DFT results

| crystal | symmetry | case | measured | method | remark | result |
|---|---|---|---|---|---|---|
| MgPbO$_2$ | P4mm, tetragonal | - | - | LAK | - | m$_e$* 0.54 m0 |
| TiN | P63/mmc | - | - | LDA | doubtful | Fermi-surface average of v$_F$ 3.769 10⁵ m/s |
| IrIn$_6$Si$_2$O$_8$ | Fm$\bar{3}$m, cubic | at the lattice parameters of IrIn$_6$Ge$_2$O$_8$ | - | SCAN | doubtful | density of states N(E) averaged over approximately E$_F$ ± 0.4 eV 0.140 states/eV per atom |
| hafnium germanate (HfGeO$_4$) | I$\bar{4}$m2, tetragonal | - | - | GGA-PBEsol | - | formation energy per atom -2.54 eV/atom |
| NiTe | R-3m | - | NiTe (NiAs type, P63/mmc): formation enthalpy = -8.52 kcal/mol (298 K) | PBE+D3(BJ) | - | formation energy per atom -0.17 eV/atom |
| silica (SiO$_2$) | Pna2$_1$, orthorhombic | [100], [010] shear strain component = +2.25% | unstrained SiO2 (P42/mnm): optical gap = 8.75 eV (single crystal, 290 K, optical absorption threshold) | HSE06 | - | theoretical minimum direct band gap 7.431 eV |
| zirconium silicate (ZrSiO$_4$) | P$\bar{4}$m2, tetragonal | at 5 GPa | ZrSiO4 (I41/amd) at ambient pressure: volume = 10.94 Å³/atom (diffraction) | GGA-PBEsol | - | atomic volume 9.7 A^3/atom |
| B2 MgAg | Pm$\bar{3}$m, cubic | (001) biaxial strain, ε$_∥$ = +3%, ε$_⊥$ = 0 | - | PET-OMAD-S (machine-learned potential) | without LO-TO splitting | ω$_{max}$(Γ) 187 cm⁻¹ |